Within WC, RbRhTe2 (R-3m) is found to have a theoretical smallest valence-to-conduction band gap at the same k-point of 0.642 eV. Within r²SCAN+D3(BJ)-ATM+SOC, LaYO3 (R-3) is found to have a theoretical smallest valence-to-conduction band gap at the same k-point of 4.881 eV. Within HSE06 hybrid DFT, 10H-silicon carbide (P3m1) (+1% axial strain along [0001] at fixed cross-section) is found to have a theoretical smallest valence-to-conduction band gap at the same k-point of 4.143 eV. In experiments on unstrained SiC (3C, F-43m), the smallest direct gap is 5.8 eV (X5v-X1c critical point transition, assigned with band calculation, reflectivity). Mg2ZnO3 (P-6m2) (+2% (0001) biaxial strain) was studied in r2SCAN meta-GGA, where its theoretical smallest valence-to-conduction band gap at the same k-point equals 2.967 eV. Within DFT-LDA, KSc2F7 (Cmmm) is found to have a theoretical smallest valence-to-conduction band gap at the same k-point of 6.030 eV. Within r2SCAN meta-GGA, SiSn (P-6m2) (at 1.5 gigapascals) is found to have a theoretical smallest valence-to-conduction band gap at the same k-point of 0.446 eV. Within HSE06 hybrid DFT, HfSeTe (P3m1) (remark: doubtful) is found to have a theoretical smallest valence-to-conduction band gap at the same k-point of 1.352 eV. Within DD-r²SCANH, Cs2ZrF6 (cesium hexafluorozirconate) (P-3m1) is found to have a theoretical smallest valence-to-conduction band gap at the same k-point of 12.34 eV. layered hexagonal MgMoN2 (-1.5% (10-10) biaxial strain) was studied in HSE06 hybrid DFT, where its theoretical smallest valence-to-conduction band gap at the same k-point equals 2.215 eV. Within GW (G0W0 from HSE06), Li3Sr3P2Sb (P-62m) is found to have a theoretical smallest valence-to-conduction band gap at the same k-point of 2.179 eV. Ba2AlBiO6 (R-3) (cell parameters taken from Ba2ScBiO6) was studied in HSE06 hybrid DFT, where its theoretical smallest valence-to-conduction band gap at the same k-point equals 0.611 eV. AuBS2 (P21) was studied in DFT-LDA, where its theoretical smallest valence-to-conduction band gap at the same k-point equals 0.786 eV. Within DFT-LDA, Sr4SSe3 (Pmmm) (on the lattice of Ba4SSe3) is found to have a theoretical smallest valence-to-conduction band gap at the same k-point of 2.030 eV. Within B3PW91, TiSi2C3 (P3m1) is found to have a theoretical smallest valence-to-conduction band gap at the same k-point of 2.420 eV. Within DD-PBE0, GeAsSe (Pnna) (-3% biaxial strain in the (001) plane) is found to have a theoretical smallest valence-to-conduction band gap at the same k-point of 2.432 eV. MgZnHg2S4 (I-42m) (cell parameters taken from MgCdHg2S4) was studied in HSE06 hybrid DFT, where its theoretical smallest valence-to-conduction band gap at the same k-point equals 1.660 eV. TlCdAsCl6 (P312) (cell parameters taken from TlCdSbCl6) was studied in GLLB-SC, where its theoretical smallest valence-to-conduction band gap at the same k-point equals 4.926 eV. Within r2SCAN meta-GGA, InGaN2 (R3m) is found to have a theoretical smallest valence-to-conduction band gap at the same k-point of 0.441 eV. Experiment gives In0.5Ga0.5N (alloy, wurtzite, P63mc) a band gap of 1.75 eV (film, 295 K, optical absorption). Within M08-HX, half-Heusler HfRhAs is found to have a theoretical smallest valence-to-conduction band gap at the same k-point of 3.248 eV. Within HSE06 hybrid DFT, TiGeO4 (Cmmm) (uniaxially strained by -1.5% along [001]) is found to have a theoretical smallest valence-to-conduction band gap at the same k-point of 2.923 eV. Within DFT-LDA, Pb5S3Se2 (R-3m) (remark: doubtful: the gap is so narrow that the bands may be crossed or inverted) is found to have a theoretical smallest valence-to-conduction band gap at the same k-point of 0.024 eV. Within DD-RSH-CAM, Mg3HgTe4 (P-43m) (+3% axial strain along [001] at fixed cross-section) is found to have a theoretical smallest valence-to-conduction band gap at the same k-point of 2.197 eV. Within HSE06 hybrid DFT, Zn4Se3Te (Pmm2) is found to have a theoretical smallest valence-to-conduction band gap at the same k-point of 2.197 eV. YCd2PO6 (R-3) was studied in DD-r²SCANH, where its theoretical smallest valence-to-conduction band gap at the same k-point equals 4.594 eV. Within r2SCAN meta-GGA, Li2TiN2 (P-3m1) is found to have a theoretical smallest valence-to-conduction band gap at the same k-point of 1.798 eV. Within DFT (PBEsol), CdGaSbS (R3m) (-2.4% (11-20) biaxial strain) (remark: doubtful: the gap is so narrow that the bands may be crossed or inverted) is found to have a theoretical smallest valence-to-conduction band gap at the same k-point of 0.041 eV. Cs2AlF5 (cesium pentafluoroaluminate) (P4/mmm) was studied in sX-LDA, where its theoretical smallest valence-to-conduction band gap at the same k-point equals 8.305 eV and its reciprocal of the direction-averaged inverse hole effective mass equals 2.517 m₀. Within TASK, AgCuZnSiSe4 (I-4) (+0.5% (100) biaxial strain) is found to have a theoretical smallest valence-to-conduction band gap at the same k-point of 1.383 eV. Within r²SCANh, TiSiC2 (R3m) (at 4.5 gigapascals) is found to have a theoretical smallest valence-to-conduction band gap at the same k-point of 2.232 eV. Al4SiGe3P4 (Cm) ((001) biaxial strain, ε∥ = +2%, ε⊥ = 0) was studied in DFT (PBEsol), where its theoretical smallest valence-to-conduction band gap at the same k-point equals 0.507 eV. Ti3TeO5 (P31m) was studied in r²SCAN+D3(BJ)-ATM, where its theoretical smallest valence-to-conduction band gap at the same k-point equals 1.717 eV. cubic magnesium silicide (+2% axial strain along [111] at fixed cross-section) was studied in r2SCAN meta-GGA, where its theoretical smallest valence-to-conduction band gap at the same k-point equals 2.271 eV. Experimentally, unstrained Mg2Si (fluorite, Fm-3m) has a smallest direct gap of 2.1 eV (Γ15 to Γ1 transition, from optical spectra).